Simulation summary

HSE06@PBE predicts that the (110) facet of O2 Sn1 in I4̄2d (8.3 Å thick film) has an ionization potential of 9.43 eV. Measurements on O2 Sn1 (rutile, P42/mnm) find an ionisation energy of 8.5 eV. PBE+D3(BJ) gives an isolated sheet of Ga2 S1 Se1 in P3m1 (thickness of 2 layers) an ionization potential of 5.57 eV. GGA-PBE gives the (112̄0) facet of Al2 As3 B1 in P3m1 (7.6 Å thick film) an ionization potential of 5.17 eV. r2SCAN+D3(BJ) predicts that the (010) facet of As1 In5 N1 P3 in Imm2 (8.2 Å thick film) has an ionization potential of 5.08 eV. HSE06 predicts that the (100) facet of Al3 As2 P1 in I4̄m2 (9.9 Å thick film) has an ionization potential of 5.89 eV. PBE+D3 gives the (11-20) surface of CdZnSeTe in R3m (6.6 Å film) an ionization potential of 5.34 eV. HSE06@PBE predicts that the (110) surface of GeSe2 in I-42d (8.6 Å film) has an ionization potential of 6.78 eV. GGA-PBE gives the (112̄0) facet of Mg1 O2 Zn1 in P3m1 (6.6 Å thick film) an ionization potential of 5.81 eV. r²SCAN gives the (112̄0) facet of LiNbO3-type MgSiO₃ (7.3 Å thick film) an ionization potential of 6.92 eV. GGA-PBEsol gives the (101̄0) facet of greenockite (CdS) (10.7 Å thick film) an ionization potential of 5.92 eV. Measurements on CdS (P63mc) find an ionisation energy of 7.26 eV (photoemission). GGA-PBE gives the (112̄0) facet of Cs2 O1 in R3̄m (8.5 Å thick film) an ionization potential of 2.03 eV. GGA-PBE predicts that the (110) surface of chalcopyrite CuInS2 in I-42d (3.9 Å film) has an ionization potential of 5.39 eV. Experiment gives CuInS2 (I-42d) an ionisation energy of 5.05 eV. HSE06@PBE predicts that the (010) surface of CaMgF4 in Cmmm (7.1 Å film) has an ionization potential of 10.38 eV. HSE06 gives an isolated sheet of Mo1 S2 (biaxially strained in-plane by -2.4%) an ionization potential of 6.35 eV. GGA-PBEsol predicts that the (112̄0) facet of Mg1 O4 Zn3 in R3m (6.5 Å thick film) has an ionization potential of 5.79 eV. LAK predicts that an isolated sheet of Hf2 S6 Zr1 in R3̄ (thickness of 2 layers) has an ionization potential of 6.82 eV.